When cubic Zr3Ge (space group Pm-3n) (cell parameters taken from Nb3Ge) is calculated with WC, the density of states within about 0.2 eV of the Fermi energy is 1.182 states/eV per atom.
We ran r2SCAN-L on FeB (space group Cmcm) (+0.5% uniaxial strain along [010]) and found that its density of states within about 0.2 eV of the Fermi energy is 0.718 states/eV per atom, its ⟨vF⟩ is 2.961 10⁵ m/s, its spin polarization near the Fermi level is -43.18 % and its largest atomic spin magnetic moment is 1.487 μ_B. Measurements on unstrained FeB (Pnma) find an ordered moment of 1.1 μB (for Fe, 4 K, magnetisation).
We ran TM on Hf2AlN (space group R3m) and found that its density of states within about 0.2 eV of the Fermi energy is 0.352 states/eV per atom and its ⟨vF⟩ is 5.160 10⁵ m/s.
When rhombohedral RuCo2Ni2Al5 (space group R3m) is calculated with HSE06, the density of states within about 0.2 eV of the Fermi energy is 0.168 states/eV per atom, the spin polarization near the Fermi level is 12.53 % and the largest atomic spin magnetic moment is 1.464 μ_B.
We ran r2SCAN+SOC on Nb2PtAl3 (space group R-3m) and found that its density of states within about 0.2 eV of the Fermi energy is 0.453 states/eV per atom.
When tetragonal LaAgC (space group P4/nmm) is calculated with HSE06, the density of states within about 0.2 eV of the Fermi energy is 0.333 states/eV per atom.
We ran vdW-DF3-opt1 on trigonal Sc2Zr3N4 (space group P-3m1) (remark: doubtful) and found that its density of states within about 0.2 eV of the Fermi energy is 0.406 states/eV per atom.
When hexagonal Ni2Ge (space group P6_3/mmc) is calculated with rSCAN, the density of states within about 0.2 eV of the Fermi energy is 0.580 states/eV per atom.
When monoclinic TiNb2Si3Ge3 (space group C2) is calculated with r2SCAN+SOC, the density of states within about 0.2 eV of the Fermi energy is 0.253 states/eV per atom.
We ran PBEsol on tetragonal Pt5NiAu4 (space group P4/mmm) and found that its density of states within about 0.2 eV of the Fermi energy is 0.862 states/eV per atom, its largest atomic spin magnetic moment is 0.800 μ_B, its MAE per atom (> 0 for easy axis) is -0.106 meV/atom, its MCA energy density (+ easy axis, − easy plane) is -1.112 MJ/m³ and its μ_orb of the most magnetic element is 0.033 μ_B.
We ran optB86b-vdW on trigonal NbSnS3Se (space group P3m1) and found that its density of states within about 0.2 eV of the Fermi energy is 0.390 states/eV per atom.
We ran WC on LaNiGe (space group P63/mmc) and found that its density of states within about 0.2 eV of the Fermi energy is 1.065 states/eV per atom.
We ran optPBE-vdW on L12 TiPd3 (space group Pm-3m) (-3% biaxial strain in the (111) plane, other dimensions held) and found that its density of states within about 0.2 eV of the Fermi energy is 0.582 states/eV per atom, its ⟨vF⟩ is 2.139 10⁵ m/s, its ΔE vs. the undeformed cell is 40.92 meV/atom and its ⟨σ∥⟩ (tension positive) is -15.49 GPa.
We ran PBEsol on fluorite-type LaH2 and found that its density of states within about 0.2 eV of the Fermi energy is 0.315 states/eV per atom, its ⟨vF⟩ is 5.114 10⁵ m/s, its Voigt–Reuss–Hill shear modulus is 32.94 GPa, its modulus of elasticity (Hill average) is 84.92 GPa, its elastic stiffness coefficient c11 is 92.20 GPa and its elastic stiffness coefficient c12 is 54.39 GPa.
We ran r2SCAN on monoclinic Ru4Rh3Co (space group Pm) (ε_biax = +0.8% in the (001) plane) and found that its density of states within about 0.2 eV of the Fermi energy is 0.985 states/eV per atom, its spin polarization near the Fermi level is 6.43 % and its largest atomic spin magnetic moment is 1.993 μ_B.
We ran r2SCAN+D3(BJ) on trigonal CaMgCu2Sb2 (space group P-3m1) and found that its density of states within about 0.2 eV of the Fermi energy is 0.057 states/eV per atom.
We ran LDA on tetragonal Nb3Te2 (space group I4/mmm) ([110] axis strained uniaxially by -0.75%) and found that its density of states within about 0.2 eV of the Fermi energy is 0.484 states/eV per atom.
When monoclinic Au2HgSiSe3Te (space group Cm) (cell parameters taken from Ag2HgSiSe3Te) is calculated with PBEsol, the density of states within about 0.2 eV of the Fermi energy is 0.067 states/eV per atom.
When Fe3Co2Al3 (space group R3m) (at 12 GPa) is calculated with BEEF-vdW, the density of states within about 0.2 eV of the Fermi energy is 0.589 states/eV per atom, the spin polarization near the Fermi level is 35.82 % and the largest atomic spin magnetic moment is 2.360 μ_B.
When MoRu3 (space group Pmm2) (+2% uniaxial strain along [010]) is calculated with TASK, the density of states within about 0.2 eV of the Fermi energy is 0.866 states/eV per atom and the ⟨vF⟩ is 4.978 10⁵ m/s.
We ran PBEsol on orthorhombic RuSb (space group Pnma) (ε_biax = +1.6% in the (010) plane) and found that its density of states within about 0.2 eV of the Fermi energy is 0.927 states/eV per atom, its ΔE vs. the undeformed cell is 2.709 meV/atom and its ⟨σ∥⟩ (tension positive) is 1.430 GPa.
We ran PBEsol on tetragonal Ba4Mg3Al (space group P4/mmm) and found that its density of states within about 0.2 eV of the Fermi energy is 0.814 states/eV per atom, its Voigt–Reuss–Hill shear modulus is 12.69 GPa, its modulus of elasticity (Hill average) is 31.39 GPa, its elastic stiffness coefficient c11 is 28.11 GPa, its elastic stiffness coefficient c12 is 15.29 GPa and its elastic stiffness coefficient c13 is 16.21 GPa.
We ran SCAN on hexagonal BiTe (space group P6_3/mmc) (remark: doubtful) and found that its density of states within about 0.2 eV of the Fermi energy is 0.621 states/eV per atom.
We ran rev-vdW-DF2 on Ga4SSe3Te2 (space group R3m) and found that its density of states within about 0.2 eV of the Fermi energy is 0.295 states/eV per atom.
We ran PBEsol on monoclinic Sc6ZrSnO2 (space group Cm) and found that its density of states within about 0.2 eV of the Fermi energy is 1.046 states/eV per atom, its Voigt–Reuss–Hill shear modulus is 42.61 GPa, its modulus of elasticity (Hill average) is 110.4 GPa, its Voigt-Reuss-Hill Poisson ratio ν_VRH is 0.295, its aggregate compressional wave velocity VP is 5.576 km s⁻¹ and its transverse wave speed cT in a polycrystalline solid is 3.005 km s⁻¹.
We ran r2SCAN+rVV10 on Ga3PBi2 (space group P4/mmm) and found that its density of states within about 0.2 eV of the Fermi energy is 0.429 states/eV per atom.
When monoclinic TlInSe (space group C2/m) (ε_biax = +1.5% in the (001) plane) is calculated with PBEsol, the density of states within about 0.2 eV of the Fermi energy is 0.247 states/eV per atom, the ΔE vs. the undeformed cell is 0.737 meV/atom and the ⟨σ∥⟩ (tension positive) is 0.357 GPa.
We ran HSE06 on tetragonal CoSe (space group P4_2/mmc) and found that its density of states within about 0.2 eV of the Fermi energy is 0.569 states/eV per atom and its ⟨vF⟩ is 4.414 10⁵ m/s.
When VNi5Cu2 (space group I4/mmm) (-1.2% biaxial strain in the (001) plane) is calculated with PBEsol, the density of states within about 0.2 eV of the Fermi energy is 0.745 states/eV per atom, the ΔE vs. the undeformed cell is 2.395 meV/atom and the ⟨σ∥⟩ (tension positive) is -2.917 GPa.
We ran revTPSS on HfTiAsB (space group P63mc) (on the lattice of HfTiAsP) and found that its density of states within about 0.2 eV of the Fermi energy is 0.405 states/eV per atom.
When tetragonal Pt5NiZn4 (space group P4/mmm) is calculated with AM05, the density of states within about 0.2 eV of the Fermi energy is 0.588 states/eV per atom and the largest atomic spin magnetic moment is 0.604 μ_B.
We ran WC on cubic Sc2PdCu (space group Fm-3m) and found that its density of states within about 0.2 eV of the Fermi energy is 0.745 states/eV per atom and its ⟨vF⟩ is 4.849 10⁵ m/s.